First-principles data

In the lab, MgH2O2 (P-3m1) shows a highest zone-centre phonon of 3697 cm⁻¹ (brucite, powder, FTIR). At the DFT-LDA level, brucite MgH2O2 [P-3m1] (remark: without LO-TO splitting) shows a highest Γ-point phonon frequency of 3658 cm^-1.